Formula, Symmetry, Case, Functional, Remark, Result, measured
Fe2Ge3, "P-4c2, No. 116", -, r2SCAN+rVV10, -, theoretical band gap 0.5 eV, -
X2-Y2SiO5, C2/c, -, r²SCAN, "of the electrons alone, at long wavelengths", refractive index 1.82; birefringence 0.0274, "refractive index 1.8 (at 420 nm, at emission peak wavelength)"
K3Ta2AsS11, "Cc, No. 9", structure from r2SCAN relaxation, "r2SCAN with independent particles and HSE06's gap, where absorption reaches 1 per μm", "by direct transitions alone, 0.08 eV above the indirect gap", theoretical optical gap 2.86 eV, "optical gap 2.21 eV (powder, electronic absorption spectroscopy)"
CsCl-type cesium iodide, -, -, r2SCAN+rVV10, -, TO phonon at Γ 65.5 cm⁻¹, zone-centre TO phonon 63.7 cm⁻¹ (table mostly at 300 K)
tetragonal zircon BiVO4, I41/amd, -, r2SCAN0, -, formation energy -2.1 eV per atom, -
cesium thiocyanate, "Pnma, No. 62", -, revPBE+D3, -, lattice constant a 8.132 Å; lattice constant b 6.457 Å; lattice constant c 8.440 Å, "a = 7.978, b = 6.332, c = 8.332 Å (diffraction, on the paper's own axes)"
Cs2HgCl4, Pnma, -, GGA-PBEsol, -, volume 36 Å³ per atom, volume 35.14 Å³/atom (diffraction)
B20 chromium monosilicide, -, -, SCAN, -, lattice constant a 4.609 Å, a = 4.62 Å (B20 (FeSi type))
O3-LiVO2, -, -, BLYP, -, longitudinal speed of sound 7.14 km/s; transverse speed of sound 4.05 km/s; Debye temperature 628 K, -
Cs2W3O9(TeO3), P63, on the r2SCAN+rVV10 structure, r²SCAN, "of the electrons alone, at long wavelengths", refractive index 2.05; birefringence 0.149, -
tetragonal europium orthovanadate, "I41/amd, No. 141", -, HSE, -, volume 14 Å³ per atom, -
Ni2NbAl, "Fm-3m, No. 225", -, r²SCAN, -, volume 13 Å³ per atom, -